At the DFT-r2SCAN level, Cd3S4Se2Zn3 (P3m1, no. 156) shows a formation energy per atom of -0.85 eV per atom.

According to r2SCAN+rVV10, GeI2SiTe2 (P-1, no. 2) has a formation energy per atom of -0.31 eV per atom.

According to DFT (LDA), beta-silicon nitride (P6_3/m, no. 176) (remark: doubtful: it includes the strain energy of another functional's geometry) has a formation energy per atom of -1.48 eV per atom. In experiments on it, the formation enthalpy is -828 kJ/mol, or -1.226 eV/atom (powder, 298.15 K, fluorine combustion calorimetry).

At the DFT-PBEsol level, TaTi2AlB (P4/mmm) shows a formation energy per atom of -0.31 eV per atom.

At the WC level, Br3Hg (C2, no. 5) (remark: doubtful: it includes the strain energy of another functional's geometry) shows a formation energy per atom of -0.48 eV per atom.

At the MACE-MPA-0 (machine-learned potential) level, NiRhZnZr (F-43m, no. 216) shows a formation energy per atom of -0.54 eV per atom.

According to PET-OMAD-S (machine-learned potential), GeMg2PSb3Si (P1, no. 1) has a formation energy per atom of -0.10 eV per atom.

According to DFT-PBEsol, CdKLiS2 (P3m1, no. 156) has a formation energy per atom of -1.07 eV per atom.

At the DFT-r2SCAN level, MgTiZn (P4/nmm, no. 129) shows a formation energy per atom of -0.11 eV per atom.

At the DFT-PBEsol level, Hf2MnRh (P4/mmm) shows a formation energy per atom of -0.59 eV per atom.

At the DFT-PBEsol level, Al2N2NbTi3 (P3m1, no. 156) shows a formation energy per atom of -1.18 eV per atom.

At the PET-OMat-S (machine-learned potential) level, Au3CsK2 (P4/mmm, no. 123) shows a formation energy per atom of -0.31 eV per atom.

At the DFT-r2SCAN level, AgCsTe (P-6m2, no. 187) shows a formation energy per atom of -0.79 eV per atom.

At the DFT-r2SCAN level, Ga2HgSc3 (P4/mmm, no. 123) shows a formation energy per atom of -0.60 eV per atom.

According to OFR2, OsRuSb4 (P2/m) has a formation energy per atom of -0.17 eV per atom.

At the r2SCAN+rVV10 level, As2Ba2MnO2Zn2 (I4/mmm, no. 139) shows a formation energy per atom of -1.59 eV per atom.

At the SevenNet-0 (machine-learned potential) level, In3O6Sc (R3, no. 146) shows a formation energy per atom of -2.07 eV per atom.

At the DFT-r2SCAN level, LaV2Si2C (P4/mmm) shows a formation energy per atom of -0.68 eV per atom.

At the MACE-MPA-0 (machine-learned potential) level, Pt2PdSi (Fmmm) shows a formation energy per atom of -0.52 eV per atom.

At the rSCAN level, P2Ru2Y (I4/mmm, no. 139) shows a formation energy per atom of -1.13 eV per atom.

According to vdW-DF-cx, cesium dichlorobromide (R-3m, no. 166) has a formation energy per atom of -1.49 eV per atom.

According to RPA@r2SCAN, L12 tantalum trialuminide has a formation energy per atom of -0.17 eV per atom. In the lab, TaAl3 (I4/mmm) shows a formation enthalpy of -95.3 kJ/mol (298 K, Knudsen effusion mass spectrometry).

At the DFT-PBEsol level, BCIn2Ir2Ni4 (I4/mmm, no. 139) shows a formation energy per atom of -0.10 eV per atom.

At the DFT-r2SCAN level, CSnTiZr (P6_3mc, no. 186) shows a formation energy per atom of -0.84 eV per atom.

At the DFT-r2SCAN level, AuCMo2 (P6_3/mmc, no. 194) shows a formation energy per atom of 0.01 eV per atom.

According to OFR2, Mg5In (P-62m) has a formation energy per atom of -0.05 eV per atom.

According to DFT-HSE06, Pt2RhTa3 (P4/mmm, no. 123) (remark: doubtful: it includes the strain energy of another functional's geometry) has a formation energy per atom of -0.72 eV per atom.

According to rVV10, SSeTe2Ti2 (P3m1, no. 156) has a formation energy per atom of -0.80 eV per atom.

At the SevenNet-l3i5 (machine-learned potential) level, AuLu3O6 (P-1, no. 2) shows a formation energy per atom of -2.81 eV per atom.

At the N12 level, Cs2TeS2 (Cmc21) (remark: doubtful: it includes the strain energy of another functional's geometry) shows a formation energy per atom of -0.77 eV per atom.

According to DFT (LDA), MgZr3As (Pm-3m) has a formation energy per atom of -0.04 eV per atom.

According to DFT-r2SCAN, PdPt3S4 (C2/m, no. 12) has a formation energy per atom of -0.20 eV per atom.